Calculated properties

## FeMoO4Cl (P4/nmm)
r²SCAN+U+rVV10 results
energy of formation: -1.7 eV/atom

## Bi3 In1 S6 (P2_1/m)
DD-RSH-CAM with spin-orbit coupling results
calculated excess of the least direct gap over the band gap by DD-RSH-CAM: 0.00 eV

## Ca1 F6 Zn2 (P-31m), ion: Mn2+, site: Ca
a hybrid's calculation of manganese's light (HSE06 ΔSCF on r²SCAN+U's structure, scaled to measurement) results
energy of Mn²⁺'s emission: 2.402 eV

## Nb1 Se3 (P2_1/m)
r²SCAN+rVV10 results
density: 6.41 g/cm³
energy above competing phases: 29 meV/atom
cohesive energy: 4.49 eV/atom
states at Fermi level: 0.29 per eV per atom
experiment: Nb1 Se3 (monoclinic, Pm): density = 6.406 g/cm³

## α-SrSiO3 (C2/c), interstitial N
r²SCAN results
remark: with the framework broken
binding energy of one added N atom: -3.88 eV

## Pd4Ag3 (R-3m), (10-17) surface
r²SCAN results
remark: on (10−17), next to Ag and Pd
energy of O2's fragments side by side in r2SCAN: -1.86 eV

## Ga6 Ge5 (R-3c)
HSE results
calculated least direct gap: 0.12 eV
calculated band gap with spin-orbit coupling: 0.06 eV

## SrPd3Cu2 (P6/mmm)
r²SCAN+rVV10 results
volume: 17 Å³/atom